First-principles data

BaCuCrTe3 in P21/m, (010) facet, 4.2 Å film
functional: HISS
calculated band gap: 0.39 eV

CsCO3 in R-3c
functional: MACE-MPA-0 (machine-learned potential)
remark: doubtful: it relaxed to a cell whose proportions differ from the given one's by over 8%
wavenumber of the lowest-lying optical phonon at the Brillouin zone centre (negative if imaginary): -35.61 cm-1

LiTlCl4 in C2/m
functional: MACE-MPA-0+D3(BJ) (machine-learned potential)
ΔHf: -1.28 eV atom⁻¹

Ti4Zr2C5 in R-3m
functional: GGA-PBEsol
mean density of states in a window of roughly ±0.4 eV centred on EF: 0.469 states/eV per atom

InGa5Te4S2 in Cm, two-dimensional crystal, 2 layers
functional: HISS
calculated lowest direct bandgap: 2.278 eV
direction-averaged hole mass mh (harmonic mean): 1.706 m0

Sr2Zn3O5 in Immm, (010) facet, 8.4 Å film
functional: vdW-DF3-opt1
ionization energy: 4.67 eV

AgZnIn in P3m1
functional: r²SCAN
length of lattice vector a: 3.127 Å
lattice parameter c: 6.735 Å

NiAs-type AuSn, Cr_Au defect, 1 in 16
functional: r²SCAN
length of lattice vector a: 4.349 Å
lattice parameter c: 5.582 Å
mean distance between the dopant and its 8 nearest neighbours: 2.833 Å
relative change in volume per atom: -0.604 %

Sr2CoO2Br2 in I4/mmm, N substituting for O, 1 in 10
functional: BEEF-vdW
remark: doubtful: it includes the strain energy of another functional's geometry
substitution energy E_sub: 3.41 eV

SrCaWO5 in P1
functional: r²SCAN
Debye temperature (elastic): 292.8 K

Ca4Zn3Sn in R-3m, (10-10) facet, 6.0 Å film
functional: r²SCAN
⟨dNN⟩: 2.922 Å
vertical distance between the film's topmost and bottommost nuclei: 4.744 Å
minimum interatomic distance: 2.565 Å

MnFeAl2, film with its surfaces parallel to the (110) planes, about 8 Å thick, with Ti for the outermost Al
functional: PBEsol+DMFT
largest long-lived d-shell local moment in the paramagnetic state: 2.166 μB
max. instantaneous d moment: 2.748 μB

Fe3Co2PtNi6 in Pm
functional: r²SCAN
calculated density: 10.13 g/cm3
⟨dNN⟩: 2.464 Å
length of lattice vector a: 5.181 Å
b: 3.394 Å
lattice parameter c: 8.179 Å
angle between the a and c axes of the conventional cell: 108.3 degrees

MgAu2Sn in Fm-3m
functional: MACE-MPA-0 (machine-learned potential)
remark: without LO-TO splitting
top zone-centre optical mode: 170 cm-1

AcOCl in P4/nmm
functional: r²SCAN
average volume per atom: 21.6 Å3/atom
observed: volume = 21.31 Å³/atom (diffraction)

PtPd3Ni4 in I4/mmm
functional: GGA-PBEsol
average volume per atom: 12.7 Å3/atom